Calculated properties

Calculations on Fe2Sb3 (space group R-3c) with DFT-r2SCAN (remark: doubtful) yield an atomic volume of 21 Å3/atom. With DFT-HSE06, we obtain for ZnAsP (space group R3m) a near-Fermi-level density of states (DOS, window half-width ≈ 0.2 eV) of 0.264 states/eV per atom and an average vF of 11.27 10⁵ m/s. Calculations on Cu2 Si2 U1 (space group I4/mmm, no. 139) with PET-OMat-S (machine-learned potential) yield a bulk modulus B0 of 121 GPa. Calculations on Zr2GeAsTe2 (space group P-4m2) with DFT (LDA) yield a near-Fermi-level density of states (DOS, window half-width ≈ 0.2 eV) of 0.320 states/eV per atom. Calculations on PbCd4S5 (space group Imm2) with PBEsol+D3(BJ) yield a me* of 0.82 m₀. With DFT-r2SCAN, we obtain for Ag2 Pb1 S3 (space group Cc, no. 9) an atomic volume of 25 Å3/atom. With MACE-MPA-0 (machine-learned potential), we obtain for Au6 Pt5 (space group Immm, no. 71) (remark: doubtful: it relaxed to a cell whose proportions differ from the given one's by over 8%; without LO-TO splitting) a top zone-centre optical mode of 147 1/cm. With DFT (LDA), we obtain for Al4 Ga1 N1 P4 (space group Imm2, no. 44) (uniaxial [001] strain of +2%, laterally clamped) a theoretical smallest valence-to-conduction band gap at the same k-point of 0.574 eV. With PET-OMat-S (machine-learned potential), we obtain for Co2MnGa (space group P4/mmm) (P4/mmm order with 67% unlike pairs) an enthalpy of formation of -0.2 eV per atom. In experiments on Co2MnGa (Fm-3m), the formation enthalpy is -120 kJ/mol (powder, 298 K, high-temperature direct synthesis calorimetry). With DFT-HSE06, we obtain for Cu2 Ge1 Hg1 Se1 Te3 (space group Cm, no. 8) (-2.4% (001) biaxial strain) (remark: doubtful) a theoretical energy band gap of 0.3 eV. Calculations on Ag2 Bi1 Sn1 Te4 (space group Imma, no. 74) (Imma chemical order, 46% hetero-pairs) with DFT-PBEsol yield an enthalpy of formation of -0.2 eV per atom. With DFT-r2SCAN, we obtain for Ba3 In2 P4 (space group C2/c, no. 15) an atomic volume of 30 Å3/atom. With DFT-r2SCAN, we obtain for B6 Ta2 W1 (space group R-3m, no. 166) (+2% strain applied along the [11-20] axis) a near-Fermi-level density of states (DOS, window half-width ≈ 0.2 eV) of 0.364 states/eV per atom, an energy difference ΔE with respect to the unstrained lattice of 5.364 meV/atom and a uniaxial stress σ (positive in tension) of 9.145 GPa. With DFT-PBEsol, we obtain for Cu1 Hf1 Sc2 (space group P4/mmm, no. 123) a bulk modulus B0 of 87 GPa. With vdW-DF-cx, we obtain for Hf2 Se10 Sn2 Zr1 (space group P-3m1, no. 164) (remark: doubtful: it includes the strain energy of another functional's geometry) an enthalpy of formation of -1.0 eV per atom. Calculations on Ba2 Ge1 S3 (space group C2/c, no. 15) with DFT (LDA) (remark: without LO-TO splitting) yield a top zone-centre optical mode of 279 1/cm. Calculations on Ba1 Ge2 Mn2 (space group I4/mmm, no. 139) (-2% (001) biaxial strain) with DFT-PBEsol yield an atomic volume of 20 Å3/atom. Calculations on Ag1 Au1 La2 O4 (space group P-1, no. 2) with r²SCAN-L yield a me* of 0.65 m₀. With DFT-PBEsol, we obtain for Ce1 P4 Rh4 Y3 (space group C2, no. 5) ((001) in-plane biaxial strain of +2%, no out-of-plane cell relaxation) an energy difference ΔE with respect to the unstrained lattice of 14.85 meV/atom and an avg. in-plane stress (+ = tension) of 6.210 GPa. Calculations on Bi3InS6 (space group R3m) with optB86b-vdW (remark: doubtful: it includes the strain energy of another functional's geometry) yield an enthalpy of formation of -0.5 eV per atom. With HISS, we obtain for Ag4 Pd1 Zn4 (space group I4/mmm, no. 139) a theoretical energy band gap of 0.0 eV. Calculations on Al4 As6 B3 Bi1 (space group Imm2, no. 44) with DFT-r2SCAN yield a density of 4.798 g/cm³, a mean distance to the closest neighbouring atom of 2.292 angstrom, a lattice parameter a of 3.734 angstrom, a b-axis length of 3.805 angstrom, a unit-cell edge length c of 38.92 angstrom and an average nearest-neighbor distance at the 2-coordinate Bi site of 2.366 angstrom. With MACE-MPA-0 (machine-learned potential), we obtain for KBa2BiO5 (space group Immm) a frequency of the lowest Γ-point optical mode (negative values denote imaginary frequencies) of -71.10 1/cm. Calculations on ordered Hf0.5Ti0.5Se2 (space group Cm, no. 8) with HSE06+D3(BJ) (remark: doubtful: the cells may differ in a second way, such as a distortion that only some of them made, so their differences needn't come from the stated change) yield a theoretical energy band gap of 0.5 eV.